Crystal & Space group & System & Theory & Remark & Result & experiment \\
\hline
AlTa2O6 & P21/c & - & r2SCANh & - & theoretical E$_g$^dir 1.23 eV; theoretical fundamental gap including spin–orbit effects 1.21 eV; volumetric mass density 8.39 g/cc; ΔE vs. competing phases 32 meV per atom & - \\
CuTi$_4$O$_2$ & Cmcm, no. 63 & wavelength: 633, thickness: 10 & r2SCAN meta-GGA & - & lowest of the three principal plasma energies 2.70 eV; ω$_p$,mid/ω$_p$,max (principal values) 0.80; reflectance at 633 nm 54 %; −ε$_1$/ε$_2$ at 633 nm 0.00; CIELAB L* 79; a* -1 & - \\
La$_2$Si$_3$ & Imm2, no. 44 & - & r2SCAN meta-GGA & - & phonon-limited resistivity at 300 K along the most conductive direction (r2SCAN, with any spin-orbit correction) 62.35 μΩ-cm & - \\
Y$_2$O$_4$ & P$\bar{3}$m1, no. 164 & - & r2SCAN meta-GGA & - & magnetic moment per atom 0.0 μB per atom & - \\
GaCdSm & P$\bar{6}$2m, no. 189 & - & r2SCAN meta-GGA & - & formation enthalpy -0.6 eV per atom & - \\
KNbCl6 & F-43m & - & HSE06 hybrid DFT & - & theoretical E$_g$^dir 3.16 eV & - \\
Y4AsTe3 & Cmmm & - & r2SCAN meta-GGA & - & volume per atom 28 Å³/atom & - \\
GaNiTb & Pnma, no. 62 & - & r2SCAN meta-GGA & - & shear modulus μ 26 GPa; tensile modulus 71 GPa & - \\
Mg2Cd2Te3Se & P-4m2 & - & r2SCAN+rVV10 & - & formation enthalpy -0.9 eV per atom & - \\
Ga$_4$Ag$_4$Sr$_3$ & Immm, no. 71 & - & r2SCAN, with independent particles & - & film extinction coefficient at 365 nm 1.52; n (film, λ = 365 nm) 1.31 & - \\
AgMg$_2$Sc$_2$ & I4/mmm, no. 139 & - & r2SCAN meta-GGA & - & volumetric mass density 3.73 g/cc; ΔE vs. competing phases 17 meV per atom; cohesive energy per atom 2.99 eV per atom; total density of states (TDOS) at E$_F$ 0.68 per eV per atom & - \\
Cu2ZnSiSeS3 & Cm & - & r2SCAN+rVV10 & - & volume per atom 18 Å³/atom & - \\
ScLiSi$_2$O$_6$ (110) & C2/c, no. 15 & - & r2SCAN meta-GGA & - & ionisation energy 7.2 eV & - \\
ScNaTe$_2$ & R$\bar{3}$m, no. 166 & - & DD-r2SCANH with spin-orbit coupling & - & theoretical energy band gap 1.4 eV & band gap 1.2 eV (powder, optical absorption) \\
palmierite-type Ba3Nb2O8 & R-3m & (01-12) surface & r2SCAN meta-GGA & - & surface energy σ 0.7 J/m2 & - \\
NiYC$_2$ (111) & Amm2, no. 38 & no spin & r2SCAN meta-GGA & - & surface energy σ 1.5 J/m2 & - \\
CaPtCd & Pnma & - & the Boltzmann equation for a metal (r2SCAN, scaled by Ziman's formula, with PBEsol's spin-orbit correction) & - & phonon-limited resistivity at 77 K from the Ziman formula (r2SCAN, including any spin-orbit correction) 2.88 μΩ-cm & - \\
SnSrTeO$_6$ & P312, no. 149 & - & r2SCAN, of the electrons alone, at long wavelengths & - & refr. index 1.797; linear birefringence 0.163 & - \\
In$_2$AgY & P4/mmm, no. 123 & - & r2SCAN meta-GGA & - & volumetric mass density 7.65 g/cc; ΔE vs. competing phases 49 meV per atom; cohesive energy per atom 3.37 eV per atom; total density of states (TDOS) at E$_F$ 0.58 per eV per atom & - \\
WPb$_2$O$_5$ & C2/m, no. 12 & - & r2SCAN meta-GGA & - & magnetic moment per atom 0.0 μB per atom & - \\
perovskite RhNdO$_3$ & Pnma, no. 62 & - & r2SCAN meta-GGA & - & shear modulus μ 71 GPa; tensile modulus 189 GPa & - \\
Ag$_2$GeS$_3$ & Cc, no. 9 & - & HSE06 hybrid DFT & - & theoretical energy band gap 2.0 eV & Ag2GeS3 (Cmc21): band gap 1.98 eV (optical absorption edge) \\
AlZnEr & P6$_3$/mmc, no. 194 & - & r2SCAN meta-GGA & 4f moments left out & magnetic moment per atom 0.0 μB per atom & - \\
Co$_8$Mn$_3$Si$_5$ & Pm$\bar{3}$m, no. 221 & - & r2SCAN meta-GGA & - & volume per atom 11 Å³/atom & - \\
wurtzite-derived Mg$_2$SbN$_3$ & - & temperature: 300, grain: 50, mass of: Sb, mass: 24.3 & Boltzmann equation in the hybrid HSE06, with Sb's mass set to 24.3 & - & average lattice thermal conductivity at 300 K from the Boltzmann transport equation (HSE06, mass of one element changed) 61.78 W/mK; phonon thermal conductivity κ$_{ph}$ in the best heat-conducting direction at 300 K from HSE06 Boltzmann transport, with the mass of one atomic species altered 69.61 W/mK; smallest eigenvalue of κ$_{lat}$ (HSE06, phonon BTE, T = 300 K, one element's mass altered) 54.51 W/mK; lattice thermal conductivity anisotropy ratio κ$_{max}$/κ$_{min}$ at 300 K (BTE, HSE06, one element's mass changed) 1.28; isotopically pure κ$_{lat}$ at 300 K (orientational average, phonon BTE, HSE06, mass substitution on one element) 65.78 W/mK; average phonon linewidth-to-frequency ratio at 300 K from the HSE06 Boltzmann transport equation with the mass of one element altered 0.44 % & - \\
fct PtCo & - & - & Meep, on r2SCAN & - & extinction ratio of the wire grid at 248 nm 22.1 dB; transmittance of the wire-grid polariser at a wavelength of 248 nm 47 % & - \\
ZrSc$_3$O & Cm, no. 8 & compare: mixture & RPBE against the same mixture relaxed again & - & RPBE energy relative to the mixture of competing phases 48 meV per atom & - \\
SnBaSb$_2$ & Pnma, no. 62 & - & r2SCAN+rVV10 & - & shear modulus μ 15 GPa; tensile modulus 39 GPa & - \\
Al$_4$CdAs$_4$Se & R3m, no. 160 & - & r2SCAN meta-GGA & - & formation enthalpy -0.6 eV per atom & - \\
AlMgON & Pca2$_1$, no. 29 & - & HSE06 hybrid DFT & - & volume per atom 11 Å³/atom & - \\
InSc$_2$O & P6$_3$/mmc, no. 194 & temperature: 300 & r2SCAN meta-GGA & - & four-phonon contribution to the total scattering rate of heat-carrying phonons at 300 K (BTE, r2SCAN) 9.6 %; phonon mean-free-path at a normalised accumulated thermal conductivity of 0.5 at 300 K (Peierls–Boltzmann equation, r²SCAN) 22.1 nm & - \\
W$_5$V$_4$Mg & P4/mmm, no. 123 & - & r2SCAN meta-GGA & the magnetic order is undecided & largest site-resolved magnetic moment 0.29 μB; μ_0M_s 0.09 T; modulus of the electron spin polarization P(E$_F$) 3 %; E(lowest non-FM order) − E(FM) 3 meV per magnetic atom & - \\